Simulation summary

According to r²SCAN+rVV10, ordered InAs0.875P0.125 (F-43m) has a mean atomic volume of 27.8 Å³ per atom.
According to r²SCAN, magnesium telluride (F-43m) has a mass per unit volume of 3.73 g/cm³, an energy relative to competing phases of -525 meV atom⁻¹ and a cohesive energy of 3.05 eV per atom. Experiment gives MgTe (phase not stated) a density of 3.86 g/cm³ and a cohesive energy of 2.86 eV per atom (heats of formation).
According to the RPA on formation and cohesion (on r²SCAN's orbitals), Fe3Pd5 (Cmmm) has a cohesive energy in the random-phase approximation of 4.05 eV per atom and a RPA energy of formation ΔE_f of -0.236 eV per atom.
At the r²SCAN+U level, CaMo2O4 (I41/amd) shows a magnetization M of 0.00 μ_B/atom.
According to GGA-PBEsol, Ti3GeN2 (P63/mmc) has a magnetization M of 0.00 μ_B/atom.
According to r²SCAN, Pt2Si2Y (P4/nmm) has a G of 41 GPa and a Young's modulus (Y) of 113 GPa.
At the r²SCAN+rVV10 level, AlLiSSe (Pmm2) shows a mass per unit volume of 2.88 g/cm³, an energy relative to competing phases of 30 meV atom⁻¹ and a cohesive energy of 4.11 eV per atom.
According to r²SCAN+rVV10, BaAgTeF (P4/nmm) has a heat of formation of -2.21 eV per atom.
According to r²SCAN, Co3Sn2S2 (R-3m) (remark: the magnetic order is undecided) has a largest site-resolved magnetic moment of 0.44 μB, a saturation magnetisation μ_0M_s of 0.11 T, a magnitude of the spin polarization at the Fermi level of 100 % and a min(E_non-FM) − E_FM of 4 meV per magnetic atom. In the lab, it shows an ordered moment of 0.32 μB (rhombohedral shandite-type, kagome Co layers, single crystal, for Co, 2 K, bulk magnetization) and a saturation moment per atom of 0.1314 μB (single crystal, magnetisation).
At the an optimally tuned hybrid (PBE-based) level, S2TlY (R-3m) shows a short-range HFX fraction α_SR (tuned) of 27.0 % and a ⟨r²⟩ − ⟨r⟩² of the Wannier function used for tuning of 3.59 Å².
At the HSE level, Ag2AsCuSe4 (I-42m) shows a calculated band gap of 0.05 eV.
At the r²SCAN level, ordered CuBSe0.5S1.5 (C2) shows a G of 64 GPa and a Young's modulus (Y) of 163 GPa.
According to r²SCAN+rVV10, Cs2Mg3Te4 (Ibam) has a heat of formation of -1.23 eV per atom.
At the r²SCAN+rVV10 level, Sr2HfS4 (Pbca) shows a G of 23 GPa and a Young's modulus (Y) of 61 GPa.
According to r²SCAN, Mn2P2PdV (Pmc21) has a G of 64 GPa and a Young's modulus (Y) of 159 GPa.
At the r²SCAN level, O6RuY3 (R-3) shows a mass per unit volume of 5.92 g/cm³ and a cohesive energy of 6.71 eV per atom.
According to HSE, AgGaHg2S4 (I-42m) has a calculated direct band gap of 1.19 eV and a calculated E_g (with SOC) of 1.18 eV.
According to GGA-PBEsol, Ge3Hf5 (P63/mcm) has a mass per unit volume of 12.41 g/cm³, an energy relative to competing phases of 2 meV atom⁻¹ and a density of states at the Fermi energy of 0.39 per eV per atom.
At the HSE level, CrO4Pt (Cmmm) shows a calculated band gap of 0.17 eV.
At the diffusion Monte Carlo on cohesion (with LDA's fixed nodes) level, C3K4N6Sr (Im-3m) shows an E_coh (DMC) of 4.76 eV per atom.
At the r²SCAN level, the (100) face of AlMnNi6 (P4/mmm) shows a surface energy per unit area of 2.44 J/m^2.
At the r²SCAN level, B2Na3O6Sc (P21/c) shows a mass per unit volume of 2.91 g/cm³, an energy relative to competing phases of -14 meV atom⁻¹ and a cohesive energy of 5.73 eV per atom.
At the r²SCAN level, CeHf7O16 (P1) shows a mass per unit volume of 9.92 g/cm³, an energy relative to competing phases of 44 meV atom⁻¹ and a cohesive energy of 7.66 eV per atom.
According to HSE, P2S6Th (P42/m) has a magnetization M of 0.00 μ_B/atom.
At the r²SCAN level, InKO2 (R-3m) shows a magnetization M of 0.00 μ_B/atom.
According to r²SCAN, 4H-silicon carbide (P63mc) has a magnetization M of 0.00 μ_B/atom.
At the PBEsol+DMFT at 600 K with a fixed double counting, paramagnetic level, Co5Ga4Mn (P4/mmm) shows an energy gap from paramagnetic DMFT of 0.0 eV, a largest DMFT instantaneous local moment m_inst along the spin quantisation axis of 3.62 μB and a largest dynamically screened local magnetic moment along a single axis in the paramagnetic phase (DMFT) of 3.44 μB.
According to r²SCAN+rVV10, Mg3O(OH)4 (P-3m1) has a heat of formation of -2.08 eV per atom.
At the HSE level, alpha-bismuth ferrite shows a calculated band gap of 3.55 eV.
According to r²SCAN, the (10-12) face of hexagonal GeMnNi has a work function Φ of 4.35 eV.
According to PET-OMat corrected by r²SCAN, by classical dynamics, CaF6Nb (R-3m) has an average linear thermal expansion coefficient from 300 to 800 K of -1.8 ×10⁻⁶ K⁻¹.
According to r²SCAN, Mg2Ga (P-62c) has an energy release (−ΔE) on reactive uptake of N2 of 4.29 eV per molecule and a first-step N2 uptake by mass of 7.9 %.